DFT results

Within PBE, Ag3Sb (Pmm2, No. 25) is found to have a density of states within about 0.2 eV of the Fermi level of 0.275 states/eV per atom and a mean Fermi velocity of 9.234 10⁵ m/s.
ScAlAs2 (P3m1, No. 156) was studied in PBEsol, where its formation energy equals -0.57 eV/atom.
ferroelectric sodium nitrite was studied in r2SCAN, where its volume equals 12.8 Å³/atom. Measurements on it find a volume of 13.00 Å³/atom (30 K, diffraction).
K3LiI4 (Pm-3m, No. 221) was studied in PET-OMAD-S (machine-learned potential), where its volume equals 39.6 Å³/atom.
ScInN2 (P3m1, No. 156) ((0001)-plane biaxial strain: -3%) was studied in PBEsol, where its lattice constant a equals 3.427 Å, its lattice constant c equals 5.653 Å, its density equals 5.422 g/cm³, its mean distance to the nearest neighbour equals 2.090 Å, its shortest distance from Sc to its first shell of neighbours equals 2.074 Å and its longest distance from Sc to its first shell of neighbours equals 2.084 Å.
Within PBEsol, L12 YIn3 (+1.5% (001) biaxial strain, out-of-plane dimension fixed) is found to have a density of states within about 0.2 eV of the Fermi level of 0.446 states/eV per atom, a mean Fermi velocity of 7.329 10⁵ m/s, a Drude plasma energy (mean over directions) of 6.314 eV, a Drude plasma energy (in the basal plane) of 6.174 eV, a Drude plasma energy (along c) of 6.586 eV and a resistivity times mean free path, ρλ (mean over directions) of 11.28 10⁻¹⁶ Ω m².
In3BN4 (P-43m, No. 215) was studied in PET-OMAD-S (machine-learned potential), where its shear modulus (Hill average) equals 85.60 GPa, its Young's modulus (Hill average) equals 220.0 GPa, its highest zone-centre vibration of the computed cell equals 685.0 cm⁻¹, its energy of mixing from BN and InN in the F-43m structure equals 280.7 meV/atom, its Poisson's ratio (Hill average) equals 0.285 and its longitudinal speed of sound in a polycrystal equals 6.432 km/s.
Within PBEsol, alpha-calcium (at a pressure of 1 GPa) is found to have a lattice constant a of 5.362 Å, a density of 1.727 g/cm³, a mean distance to the nearest neighbour of 3.791 Å, a shortest distance from Ca to its first shell of neighbours of 3.791 Å, a longest distance from Ca to its first shell of neighbours of 3.791 Å and a change in volume of -5.000 %. Experiment gives Ca (fc cubic, Fm-3m) at ambient pressure a density of 1.55 g/cm³ (293 K). Experiment gives Ca (fcc, Fm-3m) at ambient pressure a = 5.565 Å.